Sr2SnP2 (#71); DFT (PBEsol); average volume per atom 24.7 Å3/atom
Ba2SnTe3 (#15), under biaxial strain of -0.75% in the (001) plane; B1WC; computed lowest direct bandgap 2.539 eV
CaSnO3 (#127); mBJ; median energy of optical excitations 10.59 eV
TiNi5 (#65), under biaxial strain of -1.5% in the (001) plane; DFT (r2SCAN); average volume per atom 10.9 Å3/atom
CuMnO2 (P-1), +2% uniaxial strain along [100]; hybrid DFT (HSE06); lattice parameter along the a axis 2.937 Å; b lattice parameter 3.171 Å; length of lattice vector c 5.866 Å; crystal density 5.308 g/cm3; mean nearest-neighbour (NN) spacing 1.864 Å; shortest bond length from Mn to its first coordination sphere 1.929 Å; vs observed: CuMnO2 (triclinic distorted delafossite, C-1 setting, P-1): a = 5.575, b = 2.88, c = 5.893 Å (2 K, neutron powder diffraction, on the paper's own axes); unstrained CuMnO2 (crednerite, C2/m): density = 5.34 g/cm³
Mg3Cu4Sn (#139); hybrid DFT (HSE06); bulk modulus K 75 GPa
okayamalite (Ca2B2SiO7), -2% [100] uniaxial strain; DFT (r2SCAN); length of lattice vector c 4.840 Å; crystal density 3.327 g/cm3; mean nearest-neighbour (NN) spacing 1.632 Å; shortest bond length from B to its first coordination sphere 1.387 Å; distance from B to its farthest first-shell neighbor 1.587 Å; mean transverse normal strain 0.517 %; vs observed: unstrained Ca2B2SiO7 (P-421m): a = 7.125, c = 4.818 Å (diffraction)
C6H22Br4N2Sn (#2); DFT (r2SCAN); direction-averaged hole mass mh (harmonic mean) 2.919 m_0
Nb3Mo13 (#38); N12; DOS within ~0.4 eV of EF 0.584 states/eV per atom
Cu2Ge2PBi3 (#5); SOGGA; DOS within ~0.2 eV of EF 0.263 states/eV per atom
Ca2MnO3 (Immm), +3.6% uniaxial strain along [010]; hybrid DFT (HSE06); highest spin moment of any atom 4.560 Bohr magnetons
NiRhF6 (#163); DFT (r2SCAN); E_f -1.93 eV atom⁻¹
MoCoGaC (P-6m2); DFT (LDA) (remark: doubtful: it includes the strain energy of another functional's geometry); energy per atom referenced to the P-3m1 structure 11.68 meV per atom
Ni4BGe (#123); DFT (PBEsol) (remark: without LO-TO splitting); highest optical phonon frequency at Γ 512 1/cm
IrTe6Br3 (R-3c), +0.75% uniaxial strain along [0001]; rev-vdW-DF2; effective mass of electrons 0.30 m_0
BiSO (#139); DFT (LDA); average volume per atom 18.2 Å3/atom